Simulation summary

MACE-MPA-0 (machine-learned potential) predicts that MoW₂NbTa₂ (I4mm) has a K0 of 281 GPa.
r²SCAN+D3(BJ) predicts that a sheet of BiNO₄ (Aem2) (2L) has an E_vac − E_VBM of 8.5 eV.
DFT-HSE06 predicts that the (010) surface of Cu2GeS3 (Imm2) (11.0 Å film) has an electron affinity χ of 4.5 eV.
DFT-PBEsol gives PtSbAs (P2₁3) (remark: without LO-TO splitting) a maximum zone-center phonon frequency (no LO-TO splitting) of 239 cm^-1.
DFT-PBEsol gives the point defect Va_{Ti} (q = 0) in Al₅W₂Ti (P4/mmm) (32-atom supercell, elemental reference states) a formation energy E_f of 1.5 eV.
DFT-PBEsol predicts that InBi₃Se₆ (Cmc2₁) has a cell volume per atom of 28 A^3/atom.
optB86b-vdW predicts that the point defect Va_{O} (q = 0) (site 3 of 3) in B-Ta₂O₅ (C2/c) (supercell of 28 atoms, under tantalum-rich conditions) (remark: doubtful: it includes the strain energy of another functional's geometry) has a formation energy E_f of 2.4 eV.
r²SCAN+D4 gives a neutral As-on-Sb antisite (site 3 of 4) in Ga5Al3As4Sb4 (Cm) (32-atom cell, from the pure elements) a formation energy E_f of -0.7 eV.
DFT-r2SCAN gives cation-ordered orthorhombic TiZnN₂ a calculated maximum gap around the Fermi energy of 2.685 eV and a calculated energy gap between occupied and unoccupied states of 2.685 eV.
DFT-r2SCAN predicts that the point defect Va_{Ca} (q = 0) in Cu₄Mg₂Ca (I4/mmm) (28 atoms/cell) has a DOS within ~0.4 eV of EF of 0.344 states/eV per atom.
DFT-HSE06 predicts that Ag₄Mg₂Sr(100) (I4/mmm) (thickness t = 7.2 Å) (remark: doubtful) has a DOS within ~0.2 eV of EF of 0.406 states/eV per atom.
DFT (LDA) gives InPtU(101̄0) (P6̄2m) (thickness t = 12.6 Å) (remark: doubtful) a DOS within ~0.2 eV of EF of 2.816 states/eV per atom, a spin polarisation of the electronic states near the Fermi level of 28.61 % and a highest spin magnetic moment among all atomic sites of 2.208 μB.
mBEEF predicts that a sheet of HgTeCl (P1̄) (2L) has a hole eff. mass (directional harmonic avg.) of 0.276 m0.
TPSS predicts that the point defect Oᵢ (q = 0) in ordered Hf₂Se₀.₅S₀.₅ (P6̄m2) (24-atom supercell, elemental reference states) (remark: doubtful: it includes the strain energy of another functional's geometry) has a formation energy E_f of -5.0 eV.
DFT-r2SCAN predicts that the point defect Va_{Rh} (q = 0) (5-fold site) in PdRh₃Sr₂Ge₄ (P4̄m2) (30-atom supercell, elemental reference states) has a formation energy E_f of 1.5 eV.
DFT-r2SCAN predicts that the point defect Hg_{Ag} in BiSnAg (F4̄3m) (1 out of 8) has a substitutional energy of 0.3 eV.
PET-OMat-S (machine-learned potential) predicts that the point defect Sb_{Mo} in A15 Mo₃Ge (Pm3̄n) (1 out of 24) has a substitutional energy of 2.9 eV.
DFT-r2SCAN predicts that Al₆Ag₂As₃PTe₄ (Fmm2) has a cell volume per atom of 26 A^3/atom.
PET-MAD-S 1.6 (machine-learned potential) predicts that the point defect Va_{Hf} (q = 0) (site 1 of 2) in Nb₃TaHf₂N₆ (P3m1) (48-atom supercell, elemental reference states) has a formation energy E_f of 2.8 eV.
DFT-r2SCAN gives Sn₂CuCo(112̄0) (P6̄m2) (thickness t = 8.0 Å) (remark: doubtful) a work function φ of 4.6 eV.
r²SCAN+SOC gives RuZr₄ (P1̄) a DOS within ~0.4 eV of EF of 1.013 states/eV per atom.
DFT-HSE06 predicts that the (100) surface of Ba2MgAs2 (Cmc21) (4.5 Å film) has an E_vac − E_VBM of 2.8 eV.
DFT-HSE06 predicts that AlIn₄N₃P₂(112̄0) (R3m) (thickness t = 7.3 Å) has an E_vac − E_VBM of 5.5 eV.
PET-OMat-S (machine-learned potential) gives a neutral Pd vacancy (site 1 of 3) in SrPd4Si (Pmma) (24-atom cell, from the pure elements) a formation energy E_f of 1.5 eV.
DFT (LDA) gives the point defect Sn_{Al} in AlGaSc₂N₄ (P2/m) (1 out of 4) (remark: doubtful: it includes the strain energy of another functional's geometry) a substitutional energy of 4.1 eV.
DFT-HSE06 gives the point defect Va_{Mg} (q = 0) (next to 3 Au, 1 Mg and 12 Zn) in Zn₈AuMg₃ (Cm) (36-atom supercell, elemental reference states) (remark: doubtful: it includes the strain energy of another functional's geometry) a formation energy E_f of 1.1 eV.
DFT-r2SCAN predicts that Cr2TaNbC4 (R-3m) has a ΔHf of -0.3 eV atom⁻¹.
DFT-PBEsol gives VTi₂O₆(100) (Pnnm) (thickness t = 7.0 Å) a surface energy γ of 0.8 J/m^2.
DFT-HSE06 gives the point defect Zn_{Cu} in Cu₄AuU (F4̄3m) (with 6.25% zinc) (remark: not the ground state) a DOS within ~0.4 eV of EF of 0.355 states/eV per atom, a spin polarisation of the electronic states near the Fermi level of -5.02 %, a total magnetization of the cell of 9.073 μB and a highest spin magnetic moment among all atomic sites of 1.997 μB.
DFT-HSE06 predicts that NiEr₂BaO₅ (Immm) has a highest spin magnetic moment among all atomic sites of 2.974 μB. In the lab, it shows an ordered moment of 7.9 μB (for Er, 4 K, neutron powder diffraction).
mBEEF gives Ge substituting for C in Ta2GaC MAX phase (P63/mmc) (1 in 8) (remark: doubtful: it includes the strain energy of another functional's geometry) a substitutional energy of 4.7 eV.
PBEsol+DMFT gives a (0001) film of Co₃Cr (~8 Å thick, outermost Co replaced by Fe) a largest screened d-shell local moment in the paramagnetic phase of 1.137 μB, a max. instantaneous d moment of 2.386 μB and a quasiparticle mass enhancement of 2.135.